CoPt, (11-20) film, about 8 Å thick ({110} on the underlying cubic axes), with Ir for the outermost Co; PBEsol; WF 5.26 eV
NbTaAl2O8 (Cm); SevenNet-l3i5 (machine-learned potential); Γ-point frequency of the computational cell's topmost phonon branch 937.1 cm⁻¹
ordered GaP0.5As0.5 (R3m), neutral antisite P on the As sublattice (PAs) (site 1 of 2), 32-atom cell, from the pure elements; MACE-MPA-0 (machine-learned potential); formation energy E_f -0.19 eV
A15 triniobium tin, Pb-for-Sn substitution (PbSn), 1 in 8; LDA (remark: doubtful: it includes the strain energy of another functional's geometry); substitutional energy 1.10 eV
Co2Ti3Si3 (Cmcm); SevenNet-l3i5 (machine-learned potential); polycrystalline shear modulus in the Voigt-Reuss-Hill approximation 68.59 GPa; isotropic Young's modulus in the Voigt–Reuss–Hill (VRH) scheme 181.2 GPa
Rh2Ru5 (C2/m); MACE-MPA-0 (machine-learned potential); formation enthalpy 0.08 eV per atom
InAg3 (P-3m1), neutral Ag monovacancy (VAg) (next to 12 Ag), 36-atom cell; r2SCAN; mean radial displacement of the defect's first coordination shell (positive outward) -0.034 angstrom; greatest distance moved by any host atom 0.065 angstrom
NbZrC2 (R-3m), W-for-Nb substitution (WNb), 1 in 7; PBEsol; DOS within ~0.4 eV of E_F 0.302 states/eV per atom
R-niobium(V) oxide; optB88-vdW; calculated maximum bandgap in the neighbourhood of the Fermi energy 2.084 eV; calculated E_LUMO − E_HOMO 2.084 eV; vs measured: Nb2O5 (phase not stated): band gap 3.4 eV (approximate)
ordered W0.5Mo0.5Te2 (P-6m2), Cl-for-Te substitution (ClTe) (next to 3 Mo), 1 in 16; LDA; calculated E_LUMO − E_HOMO 0.000 eV
EuPbTe2 (R-3m), neutral Pb-on-Eu antisite, 28-atom cell; PBE; total spin magnetic moment of the cell 42 Bohr magnetons; maximum site-projected spin moment 6.634 Bohr magnetons
ZnPS3 (C2/m), 2D sheet, 2 layers; HSE06@PBE; calculated direct band gap 3.576 eV
Hg3AsSe3SI (P63mc), 2D sheet, 2 layers; r2SCAN+D3(BJ) (remark: doubtful); E_vac − E_CBM 3.91 eV
CuPt-ordered InAs0.5Sb0.5 (R3m), (11-20) surface, 4.5 Å film; PBEsol+D3; E_vac − E_CBM 3.53 eV
InGaSe2 (P-3m1), sheet, 2 layers; PBE+D3(BJ); calculated VBM–CBM gap 1.07 eV
PtNiSi (P-62m); LDA; DOS within ~0.4 eV of E_F 0.266 states/eV per atom
Al5Ag2 (R-3m), (11-20) surface, 7.2 Å film; PBEsol; WF 4.09 eV
AlGa2PAs2 (I-4m2), (100) surface, 7.9 Å film; r2SCAN; calculated VBM–CBM gap 1.38 eV
AgTi3 (P63/mmc), (0001) surface, 9.6 Å film; PBEsol; WF 4.34 eV
Sn3Si8Ge (P31m), Sb substituting for Si (next to 1 Si and 3 Sn), 4.17% Sb; r2SCAN; length of lattice vector a 7.046 angstrom; unit-cell edge length c 6.721 angstrom; average distance from the impurity site to the 4 nearest atoms 2.712 angstrom; ΔV_atom/V_atom 1.648 %
ZnInAlO4 (R3m), neutral Zn vacancy, 49-atom cell, from the pure elements; r2SCAN; formation energy E_f 6.75 eV
TiZrHfSiO8 (Imm2); PBEsol; volume 10.8 Å³ per atom
NbVC (P3m1); PBE; C13 114.9 GPa; C33 403.4 GPa; C44 36.76 GPa
ordered Ga0.5Al1.5O3 (R-3); WC; calculated direct band gap 4.904 eV; vs measured: Ga0.5Al1.5O3 (alloy, R-3c): band gap 7.88 eV (film, XPS energy-loss onset)